First-principles data

Formula; Space group; Case; Functional; Computed largest spacing between adjacent energy levels near the Fermi level [eV]; Computed energy separation between the highest filled and lowest empty states [eV]; experiment
CdZnTe2; P3m1; -; DFT-PBEsol; 0.718; 0.718; -
LaAgGeTe3; P21/m; neutral germanium on the tellurium site (Ge_Te) (next to 1 Ag, 2 Ge and 3 La), 24-atom simulation cell; DFT-r2SCAN; 0.629; 0.024; -
HfZr3S4Se4; P1; -; rev-vdW-DF2; 0.507; 0.507; -
Pb7S3Se4; Cm; -; DFT-HSE06; 0.817; 0.817; -
HfGe5N8; R-3m; -; DFT-PBEsol; 0.905; 0.905; -
Cs2NaGaF6; R-3m; Cd substituting for Na, 1 in 4; DFT-HSE06; 5.861; 0.000; -
Ga8As7Sb; P3m1; aluminum substitutional on gallium (Al_Ga) (site 8 of 8), with 12.5% aluminum; B3LYP; 0.568; 0.568; -
CdGa2O4; P-42m; -; DFT-HSE06; 3.122; 3.122; CdGa2O4 (Fd-3m): band gap 3.5 eV (powder, diffuse reflectance)